[GGA-PBEsol] PtSnO2 (space group R-3m): computed electronic band gap = 0.00 eV
[r²SCAN] ordered Sn0.75Si0.25O2 (space group R-3): unit-cell parameter a = 6.896 Å, lattice parameter c = 8.803 Å, density ρ = 7.039 g/cm3, average distance from each atom to its closest neighbor = 1.902 Å, min. Sn–1NN distance = 2.002 Å, longest center-to-vertex distance in the Sn coordination polyhedron = 2.160 Å
[GGA-PBEsol] CuAu-ordered Al0.5Ga0.5N: density ρ = 4.737 g/cm3, average distance from each atom to its closest neighbor = 1.909 Å, unit-cell parameter a = 3.143 Å, lattice parameter c = 4.426 Å, average distance from the Al site to its 4 nearest neighbors = 1.896 Å
[GGA-PBEsol] W2MoO9 (space group Cmmm), -2% axial strain in the [010] direction (remark: doubtful: the gap is so narrow that the bands may be inverted): me* = 0.22 m_0
[PBE+D3(BJ)] ordered BeI1.25Br0.75 (space group P1), (001)-plane biaxial strain: -1.5%, cell clamped out of plane (remark: doubtful): me* = 0.88 m_0
[GGA-PBE] ZnSiO3 (space group C2/m), +3% uniaxial strain along [010]: me* = 0.30 m_0
[HSE06@PBE] CaSb2O6 (space group P-31m), on the lattice of PbSb2O6: computed electronic band gap = 4.11 eV; vs experimental value: unstrained CaSb2O6 (layered structure, P-31m): band gap = 3.6 eV
[r²SCAN] ordered Cd0.75Zn0.25Se (space group Pm), at p = 8 GPa: atomic volume = 24.2 A^3/atom
[GGA-PBE] Na8InHg3Pb4 (space group P-6m2): atomic volume = 30.5 A^3/atom
[GGA-PBE] Ni3Zn3Sn2 (space group Pmm2), +2% uniaxial strain along [001]: computed electronic band gap = 0.00 eV
[PET-OMAD-S (machine-learned potential)] Ga3SbBi2 (space group P3m1) (remark: without LO-TO splitting): highest phonon wavenumber at q = 0 (without LO–TO splitting) = 198 cm⁻¹
[GGA-PBEsol] InTe (space group Pnnm): atomic volume = 30.0 A^3/atom; vs experimental value: InTe (Fm-3m): volume = 29.22 Å³/atom (diffraction)
[GGA-PBE] Pb3SnTi2O9 (space group P4/mmm): unit-cell parameter a = 4.027 Å, lattice parameter c = 12.02 Å, density ρ = 8.352 g/cm3, average distance from each atom to its closest neighbor = 2.150 Å
[GGA-PBE] ordered InGa0.5Al0.5O3 (space group Cm), +1.2% axial strain in the [100] direction: atomic volume = 12.1 A^3/atom
[HSE] KLaTi2O6 (space group Amm2), +1% biaxial strain in the (001) plane: computed minimum vertical band gap = 3.573 eV
[GGA-PBEsol] ZnNiFe4O8 (space group R3m) (remark: doubtful: the cells may be in different spin or electronic states, so their differences needn't come from the stated change): atomic volume = 9.5 A^3/atom
[GGA-PBE] Ti5SiN8 (space group R-3m): hole effective mass (harmonic mean over directions) = 0.529 m_0
[GGA-PBEsol] Ba2CaAs2 (space group Cmc21), (001)-plane biaxial strain: +2.4%: unit-cell parameter a = 4.824 Å, lattice constant b = 18.25 Å, lattice parameter c = 8.028 Å, density ρ = 4.366 g/cm3, average distance from each atom to its closest neighbor = 3.048 Å, min. Ca–1NN distance = 2.895 Å
[SCAN] B2 LuAu (space group Pm-3m): atomic volume = 20.8 A^3/atom; vs experimental value: volume = 21.35 Å³/atom (diffraction)
[r²SCAN] ordered CuIn0.5Ga0.5O2 (space group P2/m): computed electronic band gap = 0.88 eV
[rev-vdW-DF2] MnBi2Te4 (space group R-3m): atomic volume = 31.5 A^3/atom; vs experimental value: volume = 31.69 Å³/atom (diffraction)
[GGA-PBEsol] ordered Hf0.5Ti1.5CN (space group Pmm2), -3% axial strain in the [010] direction: atomic volume = 10.0 A^3/atom
[PET-MAD-S 1.6 (machine-learned potential)] RbNb2O5 (space group Cmmm): atomic volume = 12.8 A^3/atom
[MACE-MPA-0 (machine-learned potential)] BaNi2AsP (space group I4mm): heat of formation = -0.73 eV per atom
[GGA-PBEsol] AuCu3-type LaSn3, +1.5% axial strain in the [001] direction: E_strained − E_unstrained = 1.194 meV/atom, uniaxial tensile stress (negative in compression) = 0.874 GPa
[AM05] delta′-NbN (space group P63/mmc): atomic volume = 10.4 A^3/atom; vs experimental value: volume = 10.55 Å³/atom (diffraction)
[GGA-PBEsol] ordered Sn0.25Si0.75 (space group R3m), -3% axial strain in the [0001] direction: atomic volume = 22.9 A^3/atom
[PBE+D3(BJ)] ZrCl4 (space group P2/c), at 2 GPa: me* = 2.25 m_0
[GGA-PBEsol] Sn3Se2Te (space group Immm): heat of formation = -0.38 eV per atom
[SevenNet-0 (machine-learned potential)] Fe2Co3Ni3 (space group Pmmm): arithmetic mean of the Voigt and Reuss shear moduli = 52.83 GPa, E_VRH = 142.3 GPa
[MACE-MPA-0 (machine-learned potential)] RbLaAu4O8 (space group I-4): minimum optical phonon frequency ω_min at the Γ point (imaginary modes negative) = 86.17 cm⁻¹
[GGA-PBE] RhCoPt2 (space group C2/m), +2% axial strain in the [001] direction: computed electronic band gap = 0.00 eV